DFT results

Compound & Symmetry & Case & Method & Result & observed \\
\hline
TaW2Co2NiB3 & P21/c & - & LDA & modulus of elasticity in shear 205 GPa; Young modulus 516 GPa & - \\
LiLaPd₆B & F4̄3m & (111) face & PBEsol & surface energy γ 1.36 J/m2 & - \\
Mg4In34CrSnN40 & Pm & - & r2SCAN & bulk modulus B 134 GPa & - \\
ScMo₄N₆ & P3̄1m & V_N× & r2SCAN & M_tot(with vacancy) − M_tot(pristine) 0.00 μB & - \\
boron nitride (BN) & P6̄2c & - & r2SCAN+rVV10 & theoretical density 2.27 g cm⁻³; formation energy ΔEcp relative to the most competing phases 6 meV/atom; E_coh per atom 6.95 eV atom⁻¹ & BN (cubic, zincblende, F-43m): density 3.48 g/cm³ (theoretical density); BN (phase not stated): cohesive energy 314.6 kcal/mol \\
PbSi₃C₄ & P4̄3m & (110) face & r2SCAN & surface energy γ 1.94 J/m2 & - \\
Bi₇Ni₄AsO₂₄ & P2/c & - & HSE06 & net magnetic moment μ 0.00 μB/atom & - \\
W₂MoO₉ & P1̄ & - & r2SCAN+U & average volume per atom 13.9 Å³ per atom & - \\
anhydrous magnesium sulfate (MgSO₄) & C2/m & - & r2SCAN+rVV10 & bulk modulus B 104 GPa & MgSO4 (Cmcm): bulk modulus 64.11 GPa (neutron powder diffraction to 6.4 GPa at room temperature) \\
Sc3Hf3Hg2PbB8N & P31m & - & r2SCAN & average volume per atom 13.4 Å³ per atom & - \\
Cu₃Cd₂Si & P4₁32 & (100) face, slab: large & r2SCAN & energy of hydrogen adsorption with the regularized-restored SCAN (r²SCAN) functional -0.22 eV & - \\
lanthanum zinc titanate (La₂ZnTiO₆) & P2₁/c & - & r2SCAN & average volume per atom 12.4 Å³ per atom & volume 12.33 Å³/atom (diffraction) \\
ZrFe₂Si₂ & I4/mmm & - & r2SCAN & average volume per atom 14.3 Å³ per atom & - \\
B₇O₂N₅F₂ & P2₁/m & - & DD-r2SCANH & minimum direct energy gap less the fundamental gap with the dielectric-dependent hybrid DD-r²SCANH 0.02 eV & - \\
RbSc₁₅Te₁₆ & P3̄m1 & - & r2SCAN+rVV10 & average volume per atom 26.4 Å³ per atom & - \\
KU2S2F4 & I4/mmm & (101) surface & r2SCAN & surface energy γ 0.58 J/m2 & - \\